HSE06 hybrid DFT gives Zr3Sc3Ru2Pd4 in I4/mmm (remark: without LO-TO splitting) a highest zone-center phonon of 272 cm⁻¹.

r2SCAN meta-GGA predicts that VIr3 in P6_3/mmc (remark: without LO-TO splitting) has a highest zone-center phonon of 233 cm⁻¹.

DFT (PBEsol) gives cinnabar-type cadmium(II) telluride (remark: without LO-TO splitting) a highest zone-center phonon of 168 cm⁻¹. In experiments on CdTe (F-43m), the highest zone-centre phonon is 141 cm⁻¹ (Raman scattering).

r2SCAN meta-GGA gives AgF2 (argentic fluoride) in P2_1/c (biaxially strained by +1% in the (001) plane, cell otherwise fixed) (remark: without LO-TO splitting) a highest zone-center phonon of 469 cm⁻¹.

r2SCAN meta-GGA gives half-Heusler TiPdSn in F-43m (remark: without LO-TO splitting) a highest zone-center phonon of 219 cm⁻¹.

r2SCAN meta-GGA gives Ir3Co in Pm-3m (at the lattice parameters of Ir3Rh) (remark: without LO-TO splitting) a highest zone-center phonon of 155 cm⁻¹.

PET-MAD-S 1.6 (machine-learned potential) predicts that ordered GaSi0.25Ge0.75P in Cm (remark: without LO-TO splitting) has a highest zone-center phonon of 401 cm⁻¹.

r2SCAN meta-GGA predicts that PbCdSn2Se4 in P2/m (+1.6% biaxial strain parallel to (001)) (remark: without LO-TO splitting) has a highest zone-center phonon of 151 cm⁻¹.

PET-OMat-S (machine-learned potential) gives Pb3CdSnS5 in R3m (remark: without LO-TO splitting) a highest zone-center phonon of 240 cm⁻¹.

DFT (PBEsol) predicts that Al2Ga2P2AsSb in Pmm2 (remark: without LO-TO splitting) has a highest zone-center phonon of 411 cm⁻¹.

r2SCAN meta-GGA gives Tl2BiOF5 in I4mm (remark: without LO-TO splitting) a highest zone-center phonon of 670 cm⁻¹.

DFT-LDA gives Ga3PSb2 in P3m1 (remark: without LO-TO splitting) a highest zone-center phonon of 350 cm⁻¹.

r2SCAN meta-GGA predicts that BaSr2ZnSi2O8 in P-3m1 (biaxially strained by -2.25% in the (11-20) plane, cell otherwise fixed) (remark: without LO-TO splitting) has a highest zone-center phonon of 1054 cm⁻¹.

r2SCAN meta-GGA gives HgInPS in R3m (remark: without LO-TO splitting) a highest zone-center phonon of 327 cm⁻¹.

DFT (PBEsol) gives Sn5HgSe6 in C2/m (remark: without LO-TO splitting) a highest zone-center phonon of 139 cm⁻¹.

r2SCAN+D4 gives RbO2Cl in Cmcm (-0.5% biaxial strain parallel to (001)) (remark: without LO-TO splitting) a highest zone-center phonon of 831 cm⁻¹.